Calculated properties

With r2SCAN+rVV10, we obtain for Yb2Cl3 in C2/m, monoclinic a computed smallest valence-to-conduction band separation at the same k-point of 0.43 eV and a computed band gap with SOC of 0.19 eV.

Calculations on chalcopyrite CuAlSe2 in I-42d (on the r2SCAN structure) with G0W0@r2SCAN yield a computed smallest valence-to-conduction band separation at the same k-point of 2.44 eV. Experiment gives it a band gap of 2.67 eV (chalcopyrite).

Calculations on hexagonal LaBr3 (structure from r2SCAN with the rVV10 vdW correction) with G0W0@HSE06 yield a computed smallest valence-to-conduction band separation at the same k-point of 5.87 eV. Experimentally, it has an optical gap of 5.4 eV (10 K, synchrotron luminescence excitation spectra).

Calculations on AlVTe2O8 in P21/c (on the r2SCAN+rVV10 structure) with G0W0@r2SCAN yield a computed smallest valence-to-conduction band separation at the same k-point of 4.48 eV. Experimentally, it has a band gap of 2.9 eV (UV-vis diffuse reflectance).

With GW (G0W0@r2SCAN), we obtain for SrYCuSeS2 in Cmcm, orthorhombic a computed smallest valence-to-conduction band separation at the same k-point of 2.67 eV, a computed band gap with SOC of 2.55 eV and a computed E_g^dir (with SOC) of 2.66 eV.

With r2SCAN+rVV10, we obtain for LiPb2CeSe4 in P2/m, monoclinic a computed smallest valence-to-conduction band separation at the same k-point of 0.92 eV.

Calculations on Ba2V2Te2O11 in P21/m (on the r2SCAN structure) with evGW0 yield a computed smallest valence-to-conduction band separation at the same k-point of 5.71 eV.

Calculations on Rb2Fe2Cl7 in C2/m, monoclinic with HSE06 yield a computed smallest valence-to-conduction band separation at the same k-point of 1.25 eV.